First-principles data

formula & space group & system & expt. & theory & remark & result \\
\hline
NbCuAl$_{2}$ & P4/mmm & (100)-oriented surface & - & r2SCAN & - & surface energy 2.15 J/m2 \\
MgTe$_{2}$O$_{5}$ & Pbcn & (001)-oriented surface & - & r2SCAN & - & semilocal ionisation energy 4.70 eV; semilocal electron affinity 1.96 eV \\
La2TiN3 & C2/c & - & - & r2SCAN & - & formation energy -1.65 eV/atom \\
AgBO$_{2}$ & Cc & - & - & HSE06 & - & calculated least direct gap 2.83 eV \\
ordered Cd$_{0.75}$Zn$_{0.25}$Te$_{0.0625}$S$_{0.9375}$ & R3m & - & - & r2SCANh & - & calculated band gap with spin-orbit coupling 2.07 eV; density 4.75 g/cm³; energy above competing phases 25 meV/atom \\
Rb$_{3}$GaO$_{3}$ & C2/m & - & - & r2SCAN & - & density 4.42 g/cm³; energy above competing phases -30 meV/atom; cohesive energy 3.65 eV/atom \\
In$_{2}$AlP$_{3}$ & I$\bar{4}$m2 & anion: P & - & HSE06 & - & energy of hydrolysis to PH3 -1.60 eV per H₂O \\
Cu$_{2}$SBr & I$\bar{4}$2d & (111)-oriented surface & - & r2SCAN+rVV10 & - & surface energy 0.53 J/m2 \\
Ti$_{3}$AsN & Cmcm & - & - & r2SCAN & - & shear modulus 103 GPa; Young's modulus 262 GPa \\
SrCu$_{3}$Si$_{2}$ & P6/mmm & - & - & r2SCAN & - & formation energy -0.15 eV/atom \\
FeSn$_{2}$ & I4/mcm & (101)-oriented surface & - & r2SCAN & - & work function 4.29 eV \\
Zr$_{2}$IrAl$_{3}$ & P6$_{3}$/mmc & (11$\bar{2}$0)-oriented surface & - & r2SCAN & - & surface energy 1.93 J/m2 \\
Co$_{10}$Ge$_{3}$O$_{16}$ & R$\bar{3}$m & - & - & r2SCAN+U & - & density 5.94 g/cm³; energy above competing phases -8 meV/atom \\
zinc-blende GaAs & - & - & - & r2SCAN & - & energy of the cheapest swap of two unlike atoms 2.64 eV \\
HgBiAs & P3m1 & - & - & r2SCAN & - & magnetic moment 0.00 μB/atom \\
wurtzite-derived Zn$_{2}$SbN$_{3}$ & - & - & Zn2SbN3 (alloy, P63mc): band gap 1.55 eV (film, 4.25 K, near-band-edge photoluminescence) & HSE06 & - & calculated band gap 1.51 eV \\
ZrGe$_{2}$O$_{6}$ & P$\bar{3}$1m & - & - & HSE06 & - & calculated least direct gap 5.54 eV; density 5.90 g/cm³; energy above competing phases 30 meV/atom \\
Li$_{16}$NiFe$_{8}$B$_{7}$O$_{32}$ & C2 & - & - & HSE06 & - & calculated band gap 3.44 eV \\
Rh3AsSe7 & R3 & - & - & r2SCAN+rVV10 & - & calculated least direct gap 1.04 eV \\
Cd4Sn4O11 & P1 & - & - & r2SCAN & - & volume 12.9 Å³/atom \\
Zr$_{3}$N$_{2}$ & Immm & (100)-oriented surface & - & r2SCAN & on (100), next to Zr & energy of H2O's fragments side by side in r2SCAN -2.91 eV \\
Mg2Cd3Se5 & Cmc21 & neutral Cd vacancy, Cd-rich & - & r2SCAN+rVV10 & - & formation energy 4.12 eV \\
orthorhombic YF$_{3}$ & Pnma & $\mathrm{Ca_{Y}}$ & - & r2SCAN, against HSE06's band edges & - & defect's acceptor level, above the valence-band top 2.19 eV; defect's deepest level, from the nearer band edge 2.19 eV; peak of the defect's emission 5.40 eV; defect's classical barrier to capture 2.73 eV \\
Al$_{2}$S$_{3}$ & R$\bar{3}$c & - & Al2S3 (P61): band gap 4.1 eV & r2SCAN+rVV10 & - & calculated band gap 2.88 eV \\